[SevenNet-l3i5+D3(BJ) (machine-learned potential)] Ga4TeSe2S [P3m1]: elastic stiffness constant C44 = 5.18 GPa, Voigt-Reuss-Hill Poisson ratio ν_VRH = 0.330
[PBEsol] rock-salt niobium(IV) carbide [Fm-3m, no. 225]: elastic stiffness constant C44 = 170.7 GPa, Voigt-Reuss-Hill Poisson ratio ν_VRH = 0.228, polycrystalline longitudinal elastic wave velocity vl = 8.753 km/s, S-wave velocity of the polycrystalline material = 5.195 km/s, θD from elastic constants = 770.1 K; vs expt.: C44 = 150 GPa (rock salt, single crystal), Poisson's ratio = 0.22 (cubic, 293 K), Debye temperature = 761 K (calorimetric, per gram-atom basis, average or preferred value, low-temperature heat capacity)
[AM05] fcc platinum: elastic stiffness constant C44 = 82.24 GPa; vs expt.: C44 = 76 GPa (fcc)
[MACE-MPA-0+D3(BJ) (machine-learned potential)] Zr2S3Se [P3m1]: elastic stiffness constant C44 = 4.45 GPa
[PET-OMat-S+D3(BJ) (machine-learned potential)] Sc4GaAl2N7 [R3m]: elastic stiffness constant C44 = 117.2 GPa
[LDA] GeAs2STe3 [R3m, no. 160]: elastic stiffness constant C44 = 33.97 GPa, Voigt-Reuss-Hill Poisson ratio ν_VRH = 0.254, polycrystalline longitudinal elastic wave velocity vl = 3.721 km/s, S-wave velocity of the polycrystalline material = 2.136 km/s, θD from elastic constants = 243.3 K
[SevenNet-0 (machine-learned potential)] Sr2TiNbO6 [P4/mmm, no. 123]: elastic stiffness constant C44 = 67.22 GPa
[SevenNet-l3i5 (machine-learned potential)] Ru2PtAgAl [I4mm, no. 107]: elastic stiffness constant C44 = 65.86 GPa
[MACE-MPA-0 (machine-learned potential)] Hf3CN2 [I4/mmm, no. 139]: elastic stiffness constant C44 = 161.0 GPa, Voigt-Reuss-Hill Poisson ratio ν_VRH = 0.252, polycrystalline longitudinal elastic wave velocity vl = 6.218 km/s, S-wave velocity of the polycrystalline material = 3.579 km/s, θD from elastic constants = 519.5 K
[SevenNet-0 (machine-learned potential)] Na2TaNbO6 [R3, no. 146]: elastic stiffness constant C44 = 40.49 GPa, Voigt-Reuss-Hill Poisson ratio ν_VRH = 0.299, polycrystalline longitudinal elastic wave velocity vl = 5.679 km/s, S-wave velocity of the polycrystalline material = 3.038 km/s, θD from elastic constants = 436.6 K
[PET-OMat-S (machine-learned potential)] Sn2Pb3Ge5 [I-4m2, no. 119]: elastic stiffness constant C44 = 29.15 GPa, Voigt-Reuss-Hill Poisson ratio ν_VRH = 0.271, polycrystalline longitudinal elastic wave velocity vl = 3.319 km/s, S-wave velocity of the polycrystalline material = 1.861 km/s, θD from elastic constants = 194.0 K
[PET-OMat-S (machine-learned potential)] SnSiC2 [P63mc, no. 186]: elastic stiffness constant C44 = 92.45 GPa
[PET-OMAD-S (machine-learned potential)] Sr2CdAlBi4 [I-4m2, no. 119]: elastic stiffness constant C44 = 20.92 GPa
[PBE+D3(BJ)] AlBNSb [P-6m2]: elastic stiffness constant C44 = 4.68 GPa, Voigt-Reuss-Hill Poisson ratio ν_VRH = 0.304
[PBE+D3(BJ)] CaAgAs [P63/mmc, no. 194]: elastic stiffness constant C44 = 29.77 GPa, Voigt-Reuss-Hill Poisson ratio ν_VRH = 0.267, polycrystalline longitudinal elastic wave velocity vl = 4.295 km/s, S-wave velocity of the polycrystalline material = 2.422 km/s, θD from elastic constants = 287.5 K; vs expt.: CaAgAs (P-62m): Debye temperature = 278 K (single crystal, calorimetric, low-temperature Cp/T fit with T^3 and T^5 terms)
[PET-OMAD-S (machine-learned potential)] MgCdAsCl [P-6m2, no. 187]: elastic stiffness constant C44 = 15.76 GPa, Voigt-Reuss-Hill Poisson ratio ν_VRH = 0.356, polycrystalline longitudinal elastic wave velocity vl = 4.143 km/s, S-wave velocity of the polycrystalline material = 1.959 km/s, θD from elastic constants = 224.4 K
[PET-OMat-S (machine-learned potential)] Zr3CN [R3c]: elastic stiffness constant C44 = 95.51 GPa, Voigt-Reuss-Hill Poisson ratio ν_VRH = 0.269, polycrystalline longitudinal elastic wave velocity vl = 6.772 km/s, S-wave velocity of the polycrystalline material = 3.807 km/s, θD from elastic constants = 511.6 K
[rVV10] B3N2P [P63/mmc, no. 194] (remark: doubtful): elastic stiffness constant C44 = 3.70 GPa, Voigt-Reuss-Hill Poisson ratio ν_VRH = 0.283
[PET-OMat-S (machine-learned potential)] Ru2NiSi6 [I4/mmm]: elastic stiffness constant C44 = 45.23 GPa, Voigt-Reuss-Hill Poisson ratio ν_VRH = 0.413, polycrystalline longitudinal elastic wave velocity vl = 6.155 km/s, S-wave velocity of the polycrystalline material = 2.371 km/s, θD from elastic constants = 327.3 K
[SevenNet-l3i5 (machine-learned potential)] Co2GaSn [P4/mmm, no. 123] (remark: doubtful: it relaxed to a cell whose proportions differ from the given one's by over 8%): elastic stiffness constant C44 = 30.00 GPa, Voigt-Reuss-Hill Poisson ratio ν_VRH = 0.368, polycrystalline longitudinal elastic wave velocity vl = 4.504 km/s, S-wave velocity of the polycrystalline material = 2.059 km/s, θD from elastic constants = 288.3 K
[PBE] MoRu2Al [Fm-3m, no. 225]: elastic stiffness constant C44 = 109.5 GPa, Voigt-Reuss-Hill Poisson ratio ν_VRH = 0.342, polycrystalline longitudinal elastic wave velocity vl = 6.145 km/s, S-wave velocity of the polycrystalline material = 3.009 km/s, θD from elastic constants = 414.6 K
[EAM (force field)] CoPdNi [P3m1, no. 156]: elastic stiffness constant C44 = 49.02 GPa, Voigt-Reuss-Hill Poisson ratio ν_VRH = 0.344, polycrystalline longitudinal elastic wave velocity vl = 4.873 km/s, S-wave velocity of the polycrystalline material = 2.377 km/s, θD from elastic constants = 342.1 K
[PBEsol] Heusler TiNi2Al: elastic stiffness constant C44 = 105.7 GPa, Voigt-Reuss-Hill Poisson ratio ν_VRH = 0.326, polycrystalline longitudinal elastic wave velocity vl = 6.540 km/s, S-wave velocity of the polycrystalline material = 3.323 km/s, θD from elastic constants = 479.4 K; vs expt.: Debye temperature = 411 K (calorimetric, low-temperature specific heat)
[Stillinger-Weber (force field)] Cd6SSe2Te3 [P3m1, no. 156]: elastic stiffness constant C44 = 23.28 GPa, Voigt-Reuss-Hill Poisson ratio ν_VRH = 0.279, polycrystalline longitudinal elastic wave velocity vl = 3.769 km/s, S-wave velocity of the polycrystalline material = 2.086 km/s, θD from elastic constants = 222.2 K
[PET-OMat-S (machine-learned potential)] Ba2CuMoSe6 [I4/m]: elastic stiffness constant C44 = 7.68 GPa, Voigt-Reuss-Hill Poisson ratio ν_VRH = 0.342, polycrystalline longitudinal elastic wave velocity vl = 3.409 km/s, S-wave velocity of the polycrystalline material = 1.673 km/s, θD from elastic constants = 187.2 K
[PET-OMat-S+D3(BJ) (machine-learned potential)] BiSb3Se6 [R3m, no. 160]: elastic stiffness constant C44 = 22.85 GPa, Voigt-Reuss-Hill Poisson ratio ν_VRH = 0.292
[PET-MAD-S 1.6 (machine-learned potential)] Ge7C [P3m1, no. 156]: elastic stiffness constant C44 = 40.71 GPa
[SevenNet-l3i5 (machine-learned potential)] Eu2Sc2CAs2 [P-6m2]: elastic stiffness constant C44 = 27.84 GPa, Voigt-Reuss-Hill Poisson ratio ν_VRH = 0.356, polycrystalline longitudinal elastic wave velocity vl = 4.130 km/s, S-wave velocity of the polycrystalline material = 1.951 km/s, θD from elastic constants = 227.1 K
[PET-OMat-S+D3(BJ) (machine-learned potential)] Sc2O3 [P-3m1]: elastic stiffness constant C44 = 92.86 GPa
[PET-OMat-S (machine-learned potential)] ZrSi5C5Sn [P3]: elastic stiffness constant C44 = 66.93 GPa, Voigt-Reuss-Hill Poisson ratio ν_VRH = 0.321, polycrystalline longitudinal elastic wave velocity vl = 7.326 km/s, S-wave velocity of the polycrystalline material = 3.759 km/s, θD from elastic constants = 537.6 K
[PET-MAD-S 1.6 (machine-learned potential)] TaSiC2 [P63mc, no. 186]: elastic stiffness constant C44 = 79.09 GPa, Voigt-Reuss-Hill Poisson ratio ν_VRH = 0.275, polycrystalline longitudinal elastic wave velocity vl = 6.690 km/s, S-wave velocity of the polycrystalline material = 3.727 km/s, θD from elastic constants = 536.2 K
[PET-MAD-S 1.6 (machine-learned potential)] YGa2 [P6/mmm, no. 191]: elastic stiffness constant C44 = 49.80 GPa, Voigt-Reuss-Hill Poisson ratio ν_VRH = 0.243, polycrystalline longitudinal elastic wave velocity vl = 4.724 km/s, S-wave velocity of the polycrystalline material = 2.752 km/s, θD from elastic constants = 331.1 K